DFT results

According to r2SCAN+U, orthorhombic Y2W3O12 (space group Pbcn) has an average volume per atom of 21 Å³/atom.

At the r²SCAN level, the (111) surface of Mg15RuSi16O48 (space group Cm) shows a surface energy per unit area of 1.0 J/m2.

At the r²SCAN level, ordered AgGa0.5Al0.5O2 (space group P-3m1) shows a heat of formation of -1.8 eV per atom.

According to r²SCAN, Zr12Sn3VO32 (space group I-42m) has a heat of formation of -3.3 eV per atom.

At the r²SCAN level, CuZnAuSiSe2S2 (space group P21) shows an average volume per atom of 21 Å³/atom.

At the r²SCAN level, the point defect Cl_i in MgRu2O6 (space group P42/mnm) (remark: may include the filling of a band) shows a binding energy of an extra chlorine atom to the host lattice of -4.43 eV.

According to HSE06, Sr7Mn4InSb4O24 (space group P1) has a net magnetic moment μ of 0.0 μB per atom.

According to r2SCAN+rVV10, CaB4 (space group P4/mbm) has a heat of formation of -0.5 eV per atom.

Experimentally, Mg2PN3 (Cmc21) has an optical gap of 5.0 eV (at an unstated temperature, by diffuse reflectance spectroscopy). At the DD-r2SCANH level, Mg2PN3 (space group Cmc21) shows a calculated electronic band gap of 6.2 eV.

According to r2SCAN+rVV10, K2LiGaAs2 (space group Cmce) has an ionisation energy of a hydrogen-like donor of 20.2 meV, an orbit radius of a donor electron in the hydrogenic model of 31.5 Å and a static permittivity εs in the screened Coulomb potential of a point charge of 11.3.

At the r2SCAN0 level, PbSc8Si7O28 (space group Cm) (without spin polarization) shows an average volume per atom of 12 Å³/atom.

According to r²SCAN, Au5Sn2 (space group C2/c) has a G of 18 GPa and a tensile modulus of 51 GPa.

According to r²SCAN, ZrGa8C7 (space group R-3m) has a heat of formation of 0.3 eV per atom.

According to r²SCAN, Nd3Ag4Sn4 (space group Immm) has a theoretical density of 8.31 g cm⁻³, an E_hull (compound itself excluded from the hull) of -35 meV atom⁻¹ and a density of states at the Fermi level of 0.20 per eV per atom.

According to G0W0 with spin-orbit coupling, Ag2HgSnSe2S2 (space group P1) has a calculated electronic band gap of 1.0 eV.

According to r2SCAN+U, scaled to measurement, Mg4Al6O13 (space group I-43m) has a Mn²⁺ emission energy (r2SCAN+U) of 2.49 eV.